DFT results

PW91 predicts that dhcp Al has a theoretical band gap of 0.00 eV. In the lab, Al (Fm-3m) shows a band gap of 0 eV (a metal, no gap).
LDA predicts that GeSn5 (space group P3m1, #156) (uniaxially strained by -4.5% along [0001]) has a theoretical band gap of 0.00 eV.
HSE06@PBE predicts that ordered TlCl0.5Br0.5 (space group P4/mmm, #123) has a theoretical band gap of 2.46 eV.
GGA-PBEsol gives La2ZnTiO6 (space group R-3, #148) a theoretical band gap of 3.02 eV. Experiment gives La2ZnTiO6 (P21/c) a band gap of 3.9 eV (powder, diffuse reflectance).
AM05 gives Pb7S4Se3 (space group R-3m, #166) (ε = -3% along [11-20], all other strain components zero) a theoretical band gap of 0.00 eV.
GW (G0W0@PBE) gives Sn (space group Fd-3m, #227) (under an applied pressure of 8 GPa) a theoretical band gap of 0.60 eV. When Sn (α, Fd-3m) at ambient pressure is measured, the band gap is 0.0 eV (300 K).
rVV10 gives W3MoSe8 (space group P-6m2) (-0.5% biaxial strain in the (0001) plane) a theoretical band gap of 0.76 eV.
GGA-PBE predicts that Sr2AuGaO4 (space group P4/mmm, #123) (lattice parameters set to Ca2AuGaO4 values) has a theoretical band gap of 0.00 eV.